DFT results

Task: estimate the LAK result for a sheet of GeSe (-0.8% uniaxial strain in its plane, at right angles to a shortest lattice vector).
Answer: electron effective mass 0.33 electron masses

Q: What does PBE+D3 give for In2NP [P-6m2]?
A: The volume is 21.4 Å³ per atom.

Q: What does RPBE give for TiMg2SiO6 [R3] ([1-100] axis strained uniaxially by -2%)?
A: The hole mass (harmonic mean over directions) is 1.764 m_e, the energy relative to the unstrained cell is 3.416 meV/atom and the uniaxial stress, positive in tension is -5.488 GPa.

Q: What does revPBE give for GaB2As3 [Imm2] (+1% biaxial strain in the (001) plane, other dimensions held)?
A: The electron effective mass is 0.29 electron masses.

Task: estimate the RPBE+D3 result for GaInSeTe [R3m] (ε_biax = -2.4% in the (0001) plane).
Answer: volume 29.8 Å³ per atom

Q: What does PW91 give for dineodymium triselenide (Nd2Se3) [P-3m1]?
A: The magnetic moment is 1.20 μB per atom.

Task: estimate the PET-OMAD-S (machine-learned potential) result for VSi5C6 [P-4m2].
Answer: volume 10.5 Å³ per atom

Q: What does MS2 give for hafnium zirconate (HfZrO4) [P-4m2] (under an applied pressure of 12 GPa)?
A: The lowest optical phonon at the zone centre (negative if imaginary) is 129.0 cm⁻¹.

Task: estimate the EAM (force field) result for PtCu4Al2 [R3m] (-1.6% uniaxial strain along [0001]).
Answer: volume 13.4 Å³ per atom

Q: What does HSE06 give for a sheet of W2Se3Te (remark: doubtful)?
A: The electron affinity is 3.23 eV.

Q: What does WC give for CaCd2S3 [Cmmm] (remark: without LO-TO splitting)?
A: The highest zone-center phonon is 318 cm⁻¹.

Task: estimate the HSE06 result for AlInSb2 [P3m1].
Answer: theoretical smallest direct gap 1.181 eV

Task: estimate the PBEsol result for Zn5MgO6 [R3].
Answer: hole mass (harmonic mean over directions) 0.577 m_e

Q: What does PBE give for TiTaO4 [Pmn21] (+1% biaxial strain in the (100) plane)?
A: The magnetic moment is 0.08 μB per atom.

Q: What does AM05 give for AlCoO3 [R-3] (under an applied pressure of 3 GPa) (remark: doubtful)?
A: The hole mass (harmonic mean over directions) is 4.243 m_e.

Task: estimate the MACE-MPA-0 (machine-learned potential) result for Pt4GeSi [P-6m2].
Answer: formation energy -0.35 eV per atom

Task: estimate the PBEsol result for MoPt2-type Ni2V (+2% uniaxial deformation along [100], cell otherwise fixed) (remark: without LO-TO splitting).
Answer: highest zone-center phonon 268 cm⁻¹

Task: estimate the rVV10 result for PtNi2Ru5 [Pm] (under an applied pressure of 6 GPa).
Answer: density of states within about 0.2 eV of the Fermi level 1.284 states/eV per atom

Task: estimate the PET-OMat-S (machine-learned potential) result for Ga2Al2N3Sb [P3m1].
Answer: shear modulus (Hill average) 43.14 GPa, Young's modulus (Hill average) 112.8 GPa, elastic constant C11 217.2 GPa, elastic constant C12 87.25 GPa, elastic constant C13 29.66 GPa and elastic constant C33 173.5 GPa

In the lab, BN (P63/mmc) shows a volume of 9.04 Å³/atom (diffraction).
Task: estimate the LDA result for hexagonal boron nitride (starting from the P63/mmc structure).
Answer: volume 8.7 Å³ per atom

Task: estimate the PET-OMat-S (machine-learned potential) result for Hf3Zr [Pmm2] (-1.2% biaxial strain in the (010) plane).
Answer: energy relative to the unstrained cell 4.165 meV/atom and mean in-plane stress, positive in tension -2.463 GPa

Task: estimate the PET-OMat-S (machine-learned potential) result for VTa3O10 [Pm] (under an applied pressure of 3 GPa).
Answer: volume 13.4 Å³ per atom

Task: estimate the PET-MAD-S 1.6 (machine-learned potential) result for Ga3Al3NAs5 [Pm] (-2.4% uniaxial strain along [001]).
Answer: volume 20.1 Å³ per atom

Q: What does PBE give for MoVSe5 [I4mm]?
A: The formation energy is -0.04 eV per atom.